Calculated properties

Heusler InAu2Sc
functional: PBEsol
near-Fermi-level density of states (DOS, window half-width ≈ 0.2 eV): 0.445 states/eV per atom
average band velocity magnitude at EF: 7.265 10⁵ m/s
modulus of rigidity (Hill average): 28.99 GPa
modulus of elasticity (Hill average): 80.52 GPa
elastic modulus C11: 132.7 GPa
elastic modulus C12: 114.4 GPa

WCo2Ag (P4/mmm)
functional: r2SCAN
near-Fermi-level density of states (DOS, window half-width ≈ 0.2 eV): 1.174 states/eV per atom
average band velocity magnitude at EF: 2.117 10⁵ m/s

MoPt2-type Pt2V
functional: r²SCAN+rVV10
near-Fermi-level density of states (DOS, window half-width ≈ 0.2 eV): 0.633 states/eV per atom
average band velocity magnitude at EF: 5.016 10⁵ m/s

Ba-I, at 3 GPa
functional: revTPSS
near-Fermi-level density of states (DOS, window half-width ≈ 0.2 eV): 1.282 states/eV per atom
average band velocity magnitude at EF: 4.132 10⁵ m/s

WMoSi (R3m)
functional: PW91
near-Fermi-level density of states (DOS, window half-width ≈ 0.2 eV): 1.071 states/eV per atom
average band velocity magnitude at EF: 3.532 10⁵ m/s

Au
functional: r2SCAN
near-Fermi-level density of states (DOS, window half-width ≈ 0.2 eV): 0.270 states/eV per atom
average band velocity magnitude at EF: 14.27 10⁵ m/s
unscreened plasma energy averaged over polarisation directions: 9.139 eV
ρ × λ (directional average): 8.521 10⁻¹⁶ Ω m²
expt.: plasma energy 8.6 eV (Drude fit to optical data)

Os2LaSi2 (I4/mmm), on the lattice of LaCo2Si2
functional: PBEsol
near-Fermi-level density of states (DOS, window half-width ≈ 0.2 eV): 0.535 states/eV per atom

In2NAs (P-4m2)
functional: r2SCAN
remark: doubtful
near-Fermi-level density of states (DOS, window half-width ≈ 0.2 eV): 0.087 states/eV per atom

TiGe (P6_3/mmc)
functional: LDA
near-Fermi-level density of states (DOS, window half-width ≈ 0.2 eV): 0.270 states/eV per atom

NbCu2Ir (P4/mmm), on the lattice of NbRu2Ir
functional: PBE
near-Fermi-level density of states (DOS, window half-width ≈ 0.2 eV): 0.979 states/eV per atom
average band velocity magnitude at EF: 3.234 10⁵ m/s

AuGa2 (Fm-3m)
functional: PBE
near-Fermi-level density of states (DOS, window half-width ≈ 0.2 eV): 0.327 states/eV per atom
average band velocity magnitude at EF: 11.16 10⁵ m/s

Ti (P6/mmm), +0.5% uniaxial strain along [1-100]
functional: r2SCAN
near-Fermi-level density of states (DOS, window half-width ≈ 0.2 eV): 0.792 states/eV per atom
average band velocity magnitude at EF: 2.185 10⁵ m/s
unscreened plasma energy averaged over polarisation directions: 2.684 eV
ρ × λ (directional average): 19.95 10⁻¹⁶ Ω m²
strain energy: 0.219 meV atom⁻¹
uniaxial stress σ (positive in tension): 0.877 GPa
expt.: unstrained Ti (P63/mmc): plasma energy 2.52 eV (Drude fit by eye to infrared optical constants)

Sn (P6_3/mmc)
functional: LDA
near-Fermi-level density of states (DOS, window half-width ≈ 0.2 eV): 0.047 states/eV per atom

antiperovskite Sc3InN (Pm-3m)
functional: revTPSS
near-Fermi-level density of states (DOS, window half-width ≈ 0.2 eV): 0.474 states/eV per atom

Cu3Au-type Cu3Pt, at 1.5 GPa
functional: PBEsol
remark: doubtful
near-Fermi-level density of states (DOS, window half-width ≈ 0.2 eV): 0.463 states/eV per atom
average band velocity magnitude at EF: 5.169 10⁵ m/s

TaAgPtRu (F-43m)
functional: AM05
remark: doubtful
near-Fermi-level density of states (DOS, window half-width ≈ 0.2 eV): 0.197 states/eV per atom